First-principles data

## In5Cl9 in R-3c
r2SCAN+rVV10 results
volume: 27 Å³/atom
experiment: volume = 28.01 Å³/atom (diffraction)

## tetragonal IrMo in No. 123
DFT-r2SCAN results
volume: 15 Å³/atom
experiment: IrMo (Pmma): volume = 14.64 Å³/atom (diffraction)